{"formula": "KTi₂TaO₆", "sg": "P4mm", "case": "at a pressure of 10 GPa", "xc": "AM05", "remark": "not the ground state", "net spin moment [μ_B/atom]": 0.1}
{"formula": "pyrophanite (MnTiO3)", "sg": "R-3", "case": "+2% uniaxial strain along [0001], other dimensions held", "xc": "PW91", "net spin moment [μ_B/atom]": 0.0}
{"formula": "MnFePt", "sg": "I4mm", "xc": "GGA-PBEsol", "net spin moment [μ_B/atom]": 0.0}
{"formula": "fcc elemental iron", "sg": "Fm3̄m", "xc": "GGA-PBEsol", "remark": "not the ground state", "net spin moment [μ_B/atom]": 0.0, "experiment": "Fe (fcc, Fm-3m): saturation moment per atom = 2.5 μB (film, metastable fcc, epitaxial, high-spin, lattice constant 3.65 A)"}
{"formula": "chromium diselenide", "case": "two-dimensional structure", "xc": "LDA", "remark": "not the ground state", "net spin moment [μ_B/atom]": 0.7}
{"formula": "Mg2VO4", "sg": "Fd-3m", "case": "spins alternating (001) planes", "xc": "PBE+U", "net spin moment [μ_B/atom]": 0.0}
{"formula": "TiBiAl2O6", "sg": "R3", "case": "on the lattice of TiBiFe2O6", "xc": "revPBE", "net spin moment [μ_B/atom]": 0.1}
{"formula": "rhodochrosite (MnCO3)", "sg": "R-3c", "case": "-0.5% uniaxial strain along [11-20]", "xc": "PBE+U", "net spin moment [μ_B/atom]": 0.0}
{"formula": "CoAg", "sg": "P3̄m1", "xc": "LAK", "net spin moment [μ_B/atom]": 1.0}
{"formula": "MnPtGe", "sg": "P4₂/mmc", "xc": "revTPSS", "net spin moment [μ_B/atom]": 1.4, "experiment": "MnPtGe (P-62c): saturation moment per atom = 1.1 μB (powder, 1.8 K, SQUID magnetometry)"}
{"formula": "IrMn", "sg": "P4/mmm", "case": "+2.4% biaxial strain parallel to (001), zero out-of-plane strain", "xc": "LDA", "net spin moment [μ_B/atom]": 0.0}
{"formula": "CoNi₂RuSi₄", "sg": "Pm", "case": "at a pressure of 6 GPa", "xc": "LDA", "net spin moment [μ_B/atom]": 0.0}
{"formula": "NaFe₃F₁₀", "sg": "I4̄2m", "xc": "r²SCAN", "net spin moment [μ_B/atom]": 0.0}
{"formula": "CaMnAsBi", "sg": "I4/mmm", "case": "+4.5% biaxial strain in the (001) plane, other dimensions held", "xc": "HSE03", "net spin moment [μ_B/atom]": 0.0}
{"formula": "NiHgF₃", "sg": "Pm3̄m", "case": "alternating spin-up and spin-down (111) planes", "xc": "LDA", "net spin moment [μ_B/atom]": 0.0}
{"formula": "NiHI", "sg": "P63/mmc", "case": "on the lattice of VHI", "xc": "GGA-PBEsol", "net spin moment [μ_B/atom]": 0.0}
{"formula": "V₂PAsS₆", "sg": "Cm", "xc": "LDA", "net spin moment [μ_B/atom]": 0.4}
{"formula": "MnPd", "sg": "C2/m", "xc": "GGA-PBEsol", "net spin moment [μ_B/atom]": 0.0}
{"formula": "trirutile cobalt(II) tantalate", "xc": "PBE+U", "net spin moment [μ_B/atom]": 0.3}
{"formula": "TiVO4", "case": "sheet, +1.5% uniaxial strain in its plane, at right angles to a shortest lattice vector", "xc": "GGA-PBEsol", "net spin moment [μ_B/atom]": 0.2}
{"formula": "MoCo₂Si", "sg": "Fm3̄m", "case": "lattice fixed to that of CrCo₂Si", "xc": "AM05", "net spin moment [μ_B/atom]": 0.3}
{"formula": "nickelous bromide", "sg": "R3̄m", "case": "biaxially strained by +2.4% in the (0001) plane", "xc": "vdW-DF-C09", "net spin moment [μ_B/atom]": 0.7}
{"formula": "MnAs₂O₄", "sg": "P4₂/mbc", "xc": "GGA-PBEsol", "remark": "not the ground state", "net spin moment [μ_B/atom]": 0.7}
{"formula": "AuCrO₂", "sg": "C2/m", "xc": "AM05+U", "net spin moment [μ_B/atom]": 0.0}